Q: What does RPBE give for La2ZrS5 [Pnma]?
A: The V/N is 22.9 Å³ per atom.
As measured, it has a volume of 21.71 Å³/atom (100 K, diffraction).

Task: estimate the PBE0 result for calomel (HgCl).
Answer: V/N 30.5 Å³ per atom
Experiment gives it a volume of 27.35 Å³/atom (diffraction).

Task: estimate the DD-r2SCANH with spin-orbit coupling result for Tl<sub>2</sub>Hg<sub>3</sub>Se<sub>4</sub> [C2/c, #15] (r2SCAN+rVV10 optimized structure).
Answer: calculated smallest valence-to-conduction band separation at the same k-point 1.91 eV
When Tl2Hg3Se4 (C2/c) is measured, the optical gap is 1.57 eV (at an unstated temperature).

Q: What does r2SCAN+D4 give for MnP-type NiSi [Pnma]?
A: The elastic constant C<sub>33</sub> is 255 GPa, the elastic constant C<sub>44</sub> is 124 GPa and the elastic constant C<sub>66</sub> is 146 GPa.

Task: estimate the DFT-LDA result for L12 Zr<sub>3</sub>Al.
Answer: cell parameter a 4.290 Å
In the lab, it shows a = 4.373 Å (L1_2).

Task: estimate the optB88-vdW result for Zn<sub>2</sub>P<sub>2</sub>S<sub>6</sub> [C2/m, #12].
Answer: cell parameter a 6.006 Å, unit-cell parameter b 10.398 Å, cell parameter along the c axis 6.787 Å and ∠(a, c) 107.10 °
As measured, Zn2P2S6 (C2/m) has a = 5.958, b = 10.325, c = 6.765 Å (monoclinic layered, single crystal, single-crystal XRD, on the paper's own axes).

Task: estimate the r2SCAN+rVV10 result for cotunnite-type SrH<sub>2</sub> [Pnma, #62].
Answer: cell parameter a 6.311 Å, unit-cell parameter b 3.826 Å and cell parameter along the c axis 7.274 Å
As measured, it has a = 6.361, b = 3.857, c = 7.303 Å (293 K, diffraction, on the paper's own axes).

Task: estimate the PBE0 result for SiI<sub>4</sub> [Pa-3, #205].
Answer: formation energy from the elements -0.46 eV atom⁻¹
In experiments on it, the formation enthalpy is -45.3 kcal/mol (298 K).

Q: What does r2SCAN+D3 give for RbCuZrSe<sub>3</sub> [Cmcm, #63]?
A: The cell parameter a is 3.886 Å, the unit-cell parameter b is 15.052 Å and the cell parameter along the c axis is 10.175 Å.
Measurements on it find a = 3.895 Å (single crystal, 293 K, single-crystal X-ray diffraction, on the paper's own axes).

Q: What does GGA-PBE give for alpha-Na<sub>2</sub>B<sub>4</sub>O<sub>7</sub>?
A: The cell parameter a is 6.623 Å, the unit-cell parameter b is 8.780 Å, the cell parameter along the c axis is 10.658 Å, the unit cell angle ∠(b, c) is 93.31 °, the ∠(a, c) is 94.33 ° and the unit-cell parameter γ is 90.91 °.

Q: What does r2SCAN0 give for 3R-LaCuO<sub>2</sub> (remark: the highest polar mode's)?
A: The Γ-point TO mode frequency is 627 cm^-1.

Task: estimate the HSE06+D3 result for Co<sub>3</sub>Al<sub>2</sub>Si<sub>3</sub>O<sub>12</sub> garnet (remark: D3 may have made this false).
Answer: formation energy from the elements -2.60 eV atom⁻¹

Q: What does revPBE give for euclase (BeAlSiO<sub>4</sub>(OH))?
A: The formation energy from the elements is -2.39 eV atom⁻¹.
In the lab, BeAlSiO4(OH) (P21/c) shows a formation enthalpy of -2.9169 eV/atom (euclase, 298 K).

Task: estimate the rVV10 result for perovskite KNiF3 [Pm-3m] (remark: in its own antiferromagnetic order).
Answer: magnetic moment 0.00 μB/atom

Q: What does revPBE give for Y2Fe14B [P42/mnm]?
A: The V/N is 13.6 Å³ per atom.
Measurements on it find a volume of 13.54 Å³/atom (diffraction).

Task: estimate the AM05 result for RbPb2Br5 [I4/mcm].
Answer: formation energy from the elements -1.11 eV atom⁻¹

Q: What does r2SCAN0 give for Cu<sub>3</sub>CdTi<sub>4</sub>O<sub>12</sub> [Im-3, #204]?
A: The cell parameter a is 7.338 Å.
Experimentally, it has a = 7.384 Å (ceramic).

Q: What does r2SCAN+rVV10 give for CsCdAuS<sub>2</sub> [Cmme, #67]?
A: The formation energy from the elements is -0.88 eV atom⁻¹.

Q: What does r2SCAN+D4 give for zinc-blende CdSe [F-43m, #216]?
A: The formation energy from the elements is -0.75 eV atom⁻¹.
Measurements on CdSe (α, P63mc) find a formation enthalpy of -141.9 kJ/mol (298.15 K, from vapour pressure at 813-1013 K, Knudsen effusion).

Task: estimate the rVV10 result for ZnS<sub>2</sub> [Pa-3, #205].
Answer: formation energy from the elements -0.45 eV atom⁻¹

Q: What does HSE06+D3 give for rock-salt EuS [Fm-3m]?
A: The calculated electronic band gap is 0.39 eV.
Measurements on it find an optical gap of 1.65 eV (298 K, absorption threshold, optical absorption).

Task: estimate the HSEsol result for YFe<sub>3</sub> [R-3m, #166].
Answer: magnetic moment 1.80 μB/atom
Experiment gives YFe3 (R-3m) a net moment of 1.22 μB/atom (at a low temperature).

Task: estimate the revTPSS result for CsYTe3O8 [R-3].
Answer: formation energy from the elements -1.72 eV atom⁻¹

Q: What does RPBE give for marcasite-type RuSb<sub>2</sub>?
A: The cell parameter a is 6.057 Å, the unit-cell parameter b is 6.789 Å and the cell parameter along the c axis is 3.249 Å.
In the lab, it shows a = 5.951, b = 6.674, c = 3.179 Å (diffraction, on the paper's own axes).

Task: estimate the HSE06+D3 result for Zn<sub>2</sub>MoO<sub>4</sub>(TeO<sub>3</sub>) [P2<sub>1</sub>, #4] (remark: D3 may have made this false).
Answer: calculated electronic band gap 4.90 eV

Task: estimate the r2SCAN+D3 result for scheelite-type KIO<sub>4</sub>.
Answer: V/N 16.7 Å³ per atom
Experiment gives KIO4 (I41/a) a volume of 17.49 Å³/atom (diffraction).

Task: estimate the PET-OMat, Reuss's bound at 300 K, on a structure that the potential relaxed and DFT didn't result for rock-salt EuSe.
Answer: K<sub>0</sub> 40 GPa
Measurements on it find a bulk modulus of 53 GPa (cubic).

Q: What does r2SCANh give for demicheleite-(I) (BiSI) [Pnma]?
A: The calculated smallest valence-to-conduction band separation at the same k-point is 2.70 eV.
Experimentally, it has a smallest direct gap of 1.63 eV (room-temperature photoluminescence peak).

Q: What does vdW-DF3-opt2 give for Heusler Co<sub>2</sub>FeSi?
A: The Co spin magnetic moment m<sub>s</sub> is 1.33 Bohr magnetons and the Fe spin magnetic moment m<sub>s</sub> is 2.72 Bohr magnetons.
In experiments on Co2FeSi (Fm-3m), the ordered moment is 1.2 μB (L2_1 full Heusler, for Co, 300 K, XMCD at L2) and the ordered moment is 2.6 μB (L2_1 full Heusler, for Fe, 300 K, XMCD at L2).

Task: estimate the RPBE result for brucite (Mg(OH)<sub>2</sub>) (remark: it relaxed far from the starting structure; the highest of several in any direction).
Answer: ω<sub>LO</sub>(q → 0) 3794 cm^-1

Task: estimate the vdW-DF3-opt2 result for brunogeierite (Fe<sub>2</sub>GeO<sub>4</sub>).
Answer: V/N 10.5 Å³ per atom
In the lab, it shows a volume of 10.63 Å³/atom (diffraction).

Task: estimate the BEEF-vdW result for orthorhombic LaGaO<sub>3</sub>.
Answer: V/N 12.4 Å³ per atom
In experiments on LaGaO3 (Pnma), the volume is 11.74 Å³/atom (diffraction).